DFT results

MgVO2 in C2/m, [100] axis strained uniaxially by +2% | WC | net magnetic moment μ: 0.00 Bohr magnetons per atom
rhombohedral lanthanum ferrite | DFT-LDA | net magnetic moment μ: 0.49 Bohr magnetons per atom [lab value: LaFeO3 (orthorhombic perovskite, Pnma): saturation moment per atom = 0.0088 μB (single crystal, in a saturating field, weak ferromagnetic moment of canted antiferromagnet)]
MnCo2Al in Fm-3m, +0.8% biaxial strain in the (001) plane | WC | net magnetic moment μ: 1.01 Bohr magnetons per atom [lab value: unstrained MnCo2Al (Fm-3m): saturation moment per atom = 1.002 μB (polycrystal, 4.2 K, magnetisation at 70 kOe)]
NbReSe2Te2 in P3m1 | vdW-DF | net magnetic moment μ: 0.00 Bohr magnetons per atom